We ran PET-MAD-S 1.6 (machine-learned potential) on an intermetallic MgIn2Ga2(100) slab (space group P4/mbm) (3.6 Å thick film) and found that its surface energy per unit area is 0.6 J m⁻².
When the molybdenum silicide Mo2Si (space group P-31m) is calculated with PBEsol, the reflectance at 589 nm is 54.72 %, the RI at 589 nm is 4.433, the extinction coefficient k at 589 nm is 3.105, the RI at 193 nm is 1.006 and the extinction coefficient k at 193 nm is 2.304.
When a sheet of Mo2SSeTe2 (space group C2/m) (1 layer) is calculated with PET-MAD-S 1.6+D3(BJ) (machine-learned potential), the cleavage energy is 0.4 J m⁻².
We ran rev-vdW-DF2 on Hf2SnS4Se2 (space group Cm) (remark: doubtful) and found that its me* is 0.66 m₀.
We ran PBEsol on a Fe atom occupying a Si lattice site (site 1 of 2) in beta-B3Si (sublattice concentration 1/8) and found that its substitution energy E_sub is 2.6 eV.
When a Ga atom occupying a Pt lattice site in β-platinum(IV) oxide (sublattice concentration 1/8) is calculated with LDA (remark: doubtful), the net spin magnetisation per cell is 0.003 μB and the largest atomic spin magnetic moment is 0.000 μB.
When the (10-10) surface of GdCd3 (space group P63/mmc) (11.4 Å film) is calculated with r2SCAN, the surface energy per unit area is 0.9 J m⁻².
When TaIr2Cu (space group I4/mmm) is calculated with PBEsol, the elastic tensor component C13 is 260.3 GPa, the elastic tensor component C33 is 388.0 GPa, the elastic tensor component C44 is 156.2 GPa, the Poisson's ratio from the Hill-averaged bulk and shear moduli is 0.324, the longitudinal wave velocity of the polycrystalline aggregate is 4.936 km s⁻¹ and the transverse acoustic velocity vT in polycrystalline form is 2.519 km s⁻¹.
We ran r²SCAN+SOC on an ordered W0.5Mo0.5Ge2(010) slab (space group Cmmm) (12.3 Å thick film) and found that its DOS within ~0.2 eV of EF is 0.537 states/eV per atom.
We ran PBEsol+SOC on chromium(III) iodide (space group P-31m) and found that its largest atomic spin magnetic moment is 3.004 μB and its maximum absolute m_orb over all atomic sites is 0.081 μB. In experiments on CrI3 (R-3), the ordered moment is 3 μB (for Cr, 4 K, neutron powder diffraction).
We ran r2SCAN on intermetallic CoPt4Ni (space group P4/mmm) (remark: without LO-TO splitting) and found that its highest optical phonon frequency at Γ is 251 1/cm.
We ran HSE06 on a C2 Hf4 In1 Sb1(11-20) slab (space group P-6m2) (6.7 Å thick film) (remark: doubtful: it includes the strain energy of another functional's geometry) and found that its surface energy per unit area is 2.0 J m⁻².